| formula | space group | system | theory | remark | result | lab value |
|---|---|---|---|---|---|---|
| Ga6AlN2P5 | Cm | - | PET-OMat-S (machine-learned potential) | - | formation energy from the elements -0.36 eV/atom | - |
| Mg2Ge3ZnS6 | P2/m | - | r²SCAN | - | mean atomic volume 18.3 A^3/atom | - |
| palladium tin phosphide PdSn₃P₄ | #42 | - | MS2 | - | average DOS within approximately ±0.4 eV of the Fermi level 0.115 states/eV per atom | - |
| Sc2Rh4ZnSn | R-3m | - | HSEsol | - | computed energy band gap 0.00 eV | - |
| barium rhodium tungsten oxide BaRhWO₆ | #149 | - | GGA-PBEsol | - | formation energy from the elements -1.99 eV/atom | - |
| aluminum boride AlB₂ | #191 | uniaxially strained by +1% along [1-100] | HSE | - | computed energy band gap 0.00 eV | - |
| Pt6SiSb | P4/mmm | - | MACE-MPA-0 (machine-learned potential) | - | formation energy from the elements -0.25 eV/atom | - |
| C8H6N2O2Se4 | P-1 | - | rev-vdW-DF2 | - | computed energy band gap 0.68 eV | - |
| tin selenide SnSe | #187 | - | RPA@r2SCAN | doubtful: it includes the strain energy of another functional's geometry | formation energy from the elements -0.27 eV/atom | SnSe (Pnma): formation enthalpy = -21.5 kcal/mol (298 K) |
| CaGa₂Bi₂ intermetallic | #194 | - | r²SCAN | - | elastic stiffness constant C33 68.81 GPa; elastic stiffness constant C44 25.40 GPa; νH 0.243; longitudinal wave speed cL in a polycrystal 3.389 km s⁻¹; transverse sound velocity vt of the polycrystalline aggregate 1.974 km s⁻¹; Debye temperature from elastic constants 209.8 K | - |
| tantalum oxide Ta₂O₅ | #59 | - | GGA-PBEsol | - | mean atomic volume 13.8 A^3/atom | Ta2O5 (Pmmm): volume = 12.73 Å³/atom (diffraction) |
| Ag2 As1 K2 P1 Rb2 | #1 | P1-ordered, unlike-pair fraction 67% | AM05 | - | average electron effective mass 0.42 m0 | - |
| As4 B2 In3 Sb1 | #44 | uniaxially strained by -1.2% along [100] | r²SCAN | - | average DOS within approximately ±0.2 eV of the Fermi level 0.123 states/eV per atom; axial stress under uniaxial loading (tensile positive) -0.723 GPa | - |
| 1T-NbSe2 | P-3m1 | -1.2% uniaxial strain along [11-20] | N12-SX | - | average DOS within approximately ±0.2 eV of the Fermi level 0.424 states/eV per atom; average Fermi velocity 6.363 10⁵ m/s | - |
| lanthanum chromium carbide La₂Cr₂C₃ | #12 | - | WC | - | mean atomic volume 14.9 A^3/atom | - |
| cesium lithium vanadium iodide Cs₂LiVI₆ | #164 | uniaxial strain ∥ [0001]: +3%, transverse dimensions constant | SevenNet-0 (machine-learned potential) | - | strain energy 2.531 meV per atom; axial stress under uniaxial loading (tensile positive) 0.656 GPa | - |